When cubic TaWTiRu (F-43m, No. 216) is calculated with PBEsol, the mean atomic volume is 15.3 Å³/atom. When Cu3Al2GaO6 (C2/m) is calculated with PBEsol, the conduction-band effective mass is 0.60 mₑ. Experimentally, unstrained Li2S (Fm-3m) has a volume of 15.62 Å³/atom (diffraction). We ran AM05 on antifluorite Li2S (Fm-3m, No. 225) (-1.2% equibiaxial strain in (111)) and found that its mean atomic volume is 15.1 Å³/atom. When tetragonal TiAg3 (P4/mmm, No. 123) is calculated with LAK, the DOS near EF (about ±0.2 eV) is 0.753 states/eV per atom and the average electron speed at the Fermi level is 4.081 10⁵ m/s. We ran SCAN on WC-type TaC and found that its DOS near EF (about ±0.2 eV) is 0.766 states/eV per atom and its average electron speed at the Fermi level is 3.937 10⁵ m/s. We ran PBE on cubic Co3NiAl4 (Im-3m, No. 229) (remark: doubtful: it includes the strain energy of another functional's geometry) and found that its E_f is -0.58 eV per atom. Measurements on MgAg (Pm-3m) find a volume of 16.85 Å³/atom (diffraction). We ran LAK on beta′-MgAg and found that its mean atomic volume is 19.0 Å³/atom. Measurements on HfC (Fm-3m) find a bulk modulus of 243 GPa (rock salt, single crystal, from measured single-crystal elastic constants). When NaCl-type HfC is calculated with PBEsol, the B0 is 255 GPa.